Computed values

[PBE] BaBiO2Cl(100) surface (Cmcm), 8.7 Å film: ionisation energy = 4.5 eV
[HSE06@PBE] GaTeCl (Pnnm), sheet, 3 layers: ionisation energy = 7.0 eV
[PBE+D3(BJ)] alpha-SnO, sheet, 2 layers: ionisation energy = 4.5 eV; vs observed: SnO (P4/nmm): ionisation energy = 4.65 eV (film, p-type, measured in air, photoelectron spectroscopy in air)
[PBE+D3] Sb2SeTe2 (R3m), sheet, 2 layers (remark: doubtful): ionisation energy = 5.3 eV
[LAK] GaAlP2 (P3m1), (11-20) surface, 3.9 Å film: ionisation energy = 6.2 eV
[LDA] Mg2H2O3 (P-3m1), sheet, 1 layer: ionisation energy = 3.9 eV
[PBE+D3(BJ)] GaS (P-6m2), sheet, 1 layer: ionisation energy = 6.3 eV; vs observed: GaS (P63/mmc): ionisation energy = 6.5 eV (ultraviolet photoemission in ultrahigh vacuum)
[PBE] thortveitite (Sc2Si2O7), (110)-oriented surface, 10.3 Å film: ionisation energy = 7.2 eV
[HSE06] indium antimonide (InSb), (110) film, about 9 Å thick, with P for the outermost Sb: ionisation energy = 5.2 eV
[rev-vdW-DF2] BAs (P3m1), sheet, 4 layers (remark: doubtful): ionisation energy = 5.0 eV
[PBEsol] zinc-blende BP (F-43m), (110) surface, 16.0 Å film: ionisation energy = 5.5 eV
[PBE+D3(BJ)] LiF (Fm-3m), (001) surface, 17.6 Å film: ionisation energy = 7.8 eV; vs observed: LiF (Fm-3m): ionisation energy = 12.3 eV (approximate; called work function, vacuum level to valence band top)
[revPBE] HfSiO4(100) surface (Pmn21), 8.9 Å film: ionisation energy = 5.4 eV
[PBEsol] potassium cadmium antimonide (KCdSb) (P4/nmm), (100)-oriented surface, 4.8 Å film: ionisation energy = 2.9 eV
[r2SCAN] SiGe(10-10) surface (R-3m), 4.6 Å film, hydrogen-capped: ionisation energy = 5.3 eV
[LDA] α-cristobalite SiO2(001) surface (P43212), 5.2 Å film: ionisation energy = 7.9 eV; vs observed: SiO2 (amorphous): ionisation energy = 9.4 eV